First-principles data

Crystal & Space group & System & Method & Remark & Result & lab value \\
\hline
ScV3NiN5 & Amm2 & - & DFT-PBEsol & - & cell volume per atom 14.7 A^3/atom & - \\
PtSnS4 & C2/m & nanosheet, 1 layer & DFT (LDA) & - & VBM depth below vacuum 6.25 eV & - \\
W3Ge2Si4 & C2/m & (010) surface, 4.6 Å film & DFT-r2SCAN & - & computed band gap 0.00 eV & - \\
AlGa5N6 & P31m & neutral N vacancy (VN) (site 1 of 3), 36-atom cell, from the pure elements & DFT-PBE & - & E_form 4.02 eV & - \\
Hf2SSe3 & P3m1 & neutral S-on-Se antisite defect (SSe) (site 3 of 3), 24-atom cell, from the pure elements & PET-OMat-S (machine-learned potential) & doubtful: it includes the strain energy of another functional's geometry & E_form -0.43 eV & - \\
Zn6Sr3Sb5As & P31m & - & PET-OMAD-S (machine-learned potential) & - & GH 16.01 GPa; polycrystalline Young's modulus (Hill) 43.27 GPa; maximum zone-centre vibrational frequency of the computational cell 190.5 cm-1; formation energy referenced to the P-3m1 phases of SrZn2Sb2 and SrZn2As2 4.638 meV per atom; polycrystalline Poisson's ratio ν (Hill average) 0.351; longitudinal wave velocity of the polycrystalline aggregate 3.470 km s⁻¹ & - \\
orthorhombic PdSe2 & Pbca & (100) surface, 6.3 Å film & DFT-r2SCAN & - & vacuum work function 5.27 eV & PdSe2 (puckered pentagonal layered, Pbca): work function 4.88 eV (film, 20 layers, Kelvin probe force microscopy) \\
MoPt2-type Pt2V(0 0 1) surface & - & 16.8 Å film & DFT-r2SCAN & - & vacuum work function 5.25 eV & - \\
ZnMgSi2O6 & R3 & - & revPBE+D3 & - & average electron effective mass 0.35 m₀ & - \\
W2CSi(11-20) surface & P-6m2 & 5.9 Å film & DFT-r2SCAN & - & computed band gap 0.00 eV & - \\
gray antimony (Sb) & - & neutral Sb vacancy (VSb), 32-atom cell & DFT-PBEsol & - & average outward displacement of the defect's nearest neighbors -0.051 Å; largest host-atom relaxation distance 0.190 Å & - \\
GaInS2 & R3m & nanosheet, 2 layers & DFT (LDA) & - & cleavage energy 0.19 J/m² & - \\